Calculated properties

Cu2ZnSiS4 (Pc) was studied in r2SCAN+rVV10, where its volume equals 17.7 Å³ per atom. When Cu2ZnSiS4 (Pmn21) is measured, the volume is 18.26 Å³/atom (296 K, diffraction).